DFT results

compound & symmetry & case & experimental value & method & remark & result \\
\hline
Mn2NiPt & Pmmm, orthorhombic & (001) in-plane biaxial strain of +1.5% & - & r²SCAN & doubtful & theoretical band gap 0.00 eV \\
ZrPd6Ge3Si3 & P-6m2 & - & - & PW91 & - & theoretical band gap 0.00 eV \\
Ag2AlCu & Cm, monoclinic & ordered Cm structure with 50% unlike-atom pairs & - & r²SCAN & - & density 8.368 g/cm³; mean distance to the nearest neighbour 2.623 Å; lattice constant a 9.127 Å; lattice constant b 5.819 Å; lattice constant c 9.683 Å; β of the conventional cell 109.0 ° \\
O4TiZr & P-4m2, tetragonal & - & O4TiZr (alloy, Pbcn): formation enthalpy -2024 kJ/mol, or -3.497 eV/atom (298 K, oxide-melt solution calorimetry) & PBE & doubtful: it includes the strain energy of another functional's geometry & energy of formation -3.10 eV/atom \\